First-principles data

C10H15NO2 (P-1) was studied in HSE, where its computed smallest direct gap equals 3.57 eV and its computed SOC-corrected band gap equals 3.55 eV.
Within GW (G0W0 from r²SCAN), the calcium aluminum oxide Ca2Al2O5 (Fmmm) is found to have a computed smallest direct gap of 6.29 eV, a QP weight at the VBM of 0.80 and a QP renormalization factor Z_CBM of 0.86.
Within HSE, CrF5 (Pnma) is found to have a computed smallest direct gap of 3.10 eV.
Within HSE, the cesium chromium sulfide Cs3CrS4 (Cm) is found to have a computed smallest direct gap of 1.48 eV.
Pa2BrCl8 (C2/m) was studied in HSE, where its computed smallest direct gap equals 0.84 eV.
Within r²SCAN, RbSO2F (P21/m) is found to have a computed smallest direct gap of 4.63 eV.
Within HSE, Cu3GeO4 (Cm) is found to have a computed smallest direct gap of 0.43 eV.
the iron titanium oxide Fe4Ti2O9 (P-1) was studied in HSE, where its computed smallest direct gap equals 1.52 eV.
Within HSE, TmAuSn (F-43m) (remark: 4f levels left out) is found to have a computed smallest direct gap of 1.47 eV.
Within HSE, Sr2GeTe4 (P21/m) is found to have a computed smallest direct gap of 1.03 eV, a computed SOC-corrected band gap of 0.72 eV and a computed smallest direct gap including spin–orbit coupling (SOC) of 0.90 eV.
Experiment gives Ag3AsS3 (R3c) a smallest direct gap of 2.17 eV (optical absorption) and a band gap of 2.0 eV (approximate). Within HSE, Ag3AsS3 (R3c) is found to have a computed smallest direct gap of 2.47 eV and a computed SOC-corrected band gap of 1.89 eV.
the cesium gold telluride Cs3AuTe2 (R-3c) was studied in HSE, where its computed smallest direct gap equals 2.76 eV, its computed SOC-corrected band gap equals 2.54 eV and its computed smallest direct gap including spin–orbit coupling (SOC) equals 2.54 eV.
FrBrCl3 (P1) was studied in HSE, where its computed smallest direct gap equals 3.64 eV, its computed SOC-corrected band gap equals 3.51 eV and its computed smallest direct gap including spin–orbit coupling (SOC) equals 3.58 eV.
Zr3BaO4F6 (Fm-3m) was studied in r²SCAN, where its computed smallest direct gap equals 5.02 eV.
Within HSE, Cs2SeO3 (P-3m1) is found to have a computed smallest direct gap of 5.60 eV and a computed SOC-corrected band gap of 5.52 eV.
K3Na2SnBi3 (Ibca) was studied in HSE, where its computed smallest direct gap equals 0.46 eV and its computed SOC-corrected band gap equals 0.00 eV.